{"formula": "CSe2", "sg": "I-42d", "case": "temperature: 300", "xc": "DFT-HSE06", "lattice thermal conductivity in its best direction at 300 K by the Boltzmann equation in HSE06 [W/(m K)]": 12.71, "mean lattice thermal conductivity with one isotope of each element at 300 K by the Boltzmann equation in HSE06 [W/(m K)]": 12.02, "share of the heat-carrying phonons' scattering that is by four-phonon collisions at 300 K by the Boltzmann equation in HSE06 [%]": 4.0, "free path beyond which half of the heat is carried at 300 K by the Boltzmann equation in HSE06 [nm]": 60.1, "lattice thermal conductivity along a at 300 K by the Boltzmann equation in HSE06 [W/(m K)]": 10.74, "lattice thermal conductivity along b at 300 K by the Boltzmann equation in HSE06 [W/(m K)]": 10.74}
{"formula": "orthorhombic WTiB2", "sg": "Amm2, No. 38", "case": "(111) face", "xc": "DFT-r2SCAN", "surface energy [J/m2]": 3.30}
{"formula": "trigonal Cs2TiSnW2O16As2", "sg": "P3, No. 143", "xc": "DFT-r2SCAN", "electronic permittivity by r2SCAN": 3.03}
{"formula": "rhombohedral VB3", "sg": "R-3m, No. 166", "case": "(20-25) face", "xc": "DFT-r2SCAN", "surface energy [J/m2]": 2.89}
{"formula": "monoclinic AlCdSrNaS4", "sg": "Pc, No. 7", "xc": "DFT-r2SCAN", "volume [Å³/atom]": 23.9}
{"formula": "orthorhombic Os2Pa", "sg": "C2221, No. 20", "xc": "DFT-r2SCAN", "shear modulus [GPa]": 40, "Young's modulus [GPa]": 113}
{"formula": "hexagonal Ta7YO19", "sg": "P-6c2, No. 188", "xc": "DFT-HSE06", "calculated band gap [eV]": 4.83}
{"formula": "pilsenite (Bi4Te3)", "sg": "R-3m", "xc": "r2SCAN+rVV10", "formation energy [eV/atom]": -0.20}
{"formula": "tetragonal V2CaO6", "sg": "I4mm, No. 107", "xc": "GW (G0W0@r2SCAN)", "calculated band gap [eV]": 1.27}
{"formula": "rhombohedral YGaB2O6", "sg": "R-3, No. 148", "xc": "DFT-r2SCAN", "formation energy [eV/atom]": -2.85}
{"formula": "tetragonal V3NbO", "sg": "P4/mmm, No. 123", "xc": "DFT-PBEsol", "shear modulus [GPa]": 98, "Young's modulus [GPa]": 257}
{"formula": "trigonal BPH4", "sg": "P31, No. 144", "xc": "r2SCAN+rVV10", "volume [Å³/atom]": 11.4}
{"formula": "hexagonal TaP", "sg": "P63/mmc, No. 194", "xc": "a learned potential, harmonic, on a structure that the potential relaxed and DFT didn't", "lowest optical phonon at Γ (negative if imaginary) by a learned potential [cm⁻¹]": 149, "highest phonon at Γ without the LO shift by a learned potential [cm⁻¹]": 424, "lowest phonon among the waves that double the cell (negative if imaginary) by a learned potential [cm⁻¹]": 104, "most imaginary phonon (negative, or 0 if there is none) by a learned potential [cm⁻¹]": 0, "top of the phonon spectrum by a learned potential [cm⁻¹]": 424, "mean phonon frequency by a learned potential [cm⁻¹]": 247, "lab value": "TaP (I41md): highest zone-centre phonon = 411 cm⁻¹ (single crystal, Raman at room temperature)"}
{"formula": "Ta4Ag7Al29", "sg": "P4/mmm", "xc": "DFT-r2SCAN", "density [g/cm³]": 5.80, "energy above competing phases [meV/atom]": 127, "cohesive energy [eV/atom]": 3.94, "states at Fermi level [per eV per atom]": 0.40}
{"formula": "triclinic SiAsS", "sg": "P-1, No. 2", "xc": "HSE06+D3", "remark": "with a line 91% as strong at 217 cm⁻¹", "strongest Raman line between 150 and 450 cm⁻¹ in HSE06 [cm⁻¹]": 361}
{"formula": "Li5Ti8O16", "sg": "P1", "xc": "DFT-r2SCAN", "formation energy [eV/atom]": -3.03}
{"formula": "tetragonal Ga12HgCs4Sb6P4", "sg": "I-42m, No. 121", "xc": "phonons at Γ and the response to a field (r2SCAN)", "static permittivity, as AMSET was given it": 18.8, "polar phonon's effective energy [meV]": 19}
{"formula": "ZnSi6C6", "sg": "P-3m1", "case": "no spin", "xc": "DFT-HSE06", "calculated least direct gap [eV]": 2.06, "density [g/cm³]": 3.51}
{"formula": "tetragonal PtNiCdO4", "sg": "P4122, No. 91", "xc": "r2SCAN+U", "shear modulus [GPa]": 42, "Young's modulus [GPa]": 117}
{"formula": "orthorhombic Sn2Rb2O3", "sg": "Pmmn, No. 59", "xc": "DFT-r2SCAN", "formation energy [eV/atom]": -1.57}
{"formula": "In2S3", "sg": "Fddd", "case": "temperature: 300, carriers: electrons, doping: 19", "xc": "DFT-r2SCAN", "longitudinal modulus, as AMSET was given it [GPa]": 92}
{"formula": "tetragonal GaPd2Li", "sg": "I4/mmm, No. 139", "xc": "DFT-r2SCAN", "magnetic moment [μB/atom]": 0.00}
{"formula": "rhombohedral MoWZnN4", "sg": "R3m, No. 160", "case": "(0001) face", "xc": "DFT-r2SCAN", "remark": "may be polar", "surface energy [J/m2]": 1.94}
{"formula": "rhombohedral Ni2Sr3O6", "sg": "R-3c, No. 167", "xc": "r2SCAN+U", "volume [Å³/atom]": 12.7}
{"formula": "CClF3", "sg": "R3m", "xc": "r2SCAN+rVV10", "magnetic moment [μB/atom]": 0.00}
{"formula": "cubic spinel Zn2GeO4", "case": "wavelength: 266, thickness: 1200, diameter: 40, bias: 3, gap: HSE06, bands: semilocal", "xc": "a photodiode's simulation (drift-diffusion, with HSE06's gap and AMSET on r2SCAN's bands)", "photodiode bandwidth [GHz]": 17.14, "quantum efficiency at 266 nm [%]": 100, "bandwidth-efficiency product [GHz]": 17.14, "saturation current density [A/cm²]": 2444.6}
{"formula": "tetragonal MoBeO4", "sg": "I-4, No. 82", "xc": "r2SCAN+U", "shear modulus [GPa]": 13, "Young's modulus [GPa]": 24}
{"formula": "orthorhombic Al2MnO4", "sg": "Pnma, No. 62", "xc": "Boltzmann equation in r2SCAN+U", "remark": "without scattering by spins", "ratio of the best direction's lattice thermal conductivity to the worst's at 300 K by the Boltzmann equation in r2SCAN+U": 2.10, "lattice thermal conductivity in r2SCAN+U at 300 K in the worst direction [W/(m K)]": 4.60, "mean lattice thermal conductivity at 300 K by the Boltzmann equation in r2SCAN+U [W/(m K)]": 7.91}
{"formula": "trigonal AlCo3Fe2", "sg": "P-3m1, No. 164", "xc": "DFT-r2SCAN", "shear modulus [GPa]": 122, "Young's modulus [GPa]": 306}
{"formula": "cubic Al3Tl4Ge3O12I", "sg": "P-43n, No. 218", "case": "temperature: 300", "xc": "Boltzmann equation in PET-MAD, on a structure that the potential relaxed and DFT didn't", "share of the lattice thermal conductivity that is tunnelling between modes at 300 K by the Boltzmann equation in a learned potential [%]": 51.77, "share of the heat-carrying phonons' scattering that is by four-phonon collisions at 300 K by the Boltzmann equation in a learned potential [%]": 11.3, "free path beyond which half of the heat is carried at 300 K by the Boltzmann equation in a learned potential [nm]": 1.6, "lattice thermal conductivity along a at 300 K by the Boltzmann equation in a learned potential [W/(m K)]": 0.85, "lattice thermal conductivity along b at 300 K by the Boltzmann equation in a learned potential [W/(m K)]": 0.85, "lattice thermal conductivity along c at 300 K by the Boltzmann equation in a learned potential [W/(m K)]": 0.85}
{"formula": "half-Heusler BiNiY", "sg": "F-43m, No. 216", "case": "temperature: 300, bands: hse06, carriers: holes, doping: 19", "xc": "r2SCAN's bands fitted to HSE06's (with spin-orbit coupling)", "band gap of the bands used, in HSE06 with spin-orbit coupling [eV]": 0.17}
{"formula": "monoclinic BaGeSe2", "sg": "Cc, No. 9", "xc": "r2SCAN+rVV10", "volume [Å³/atom]": 29.5}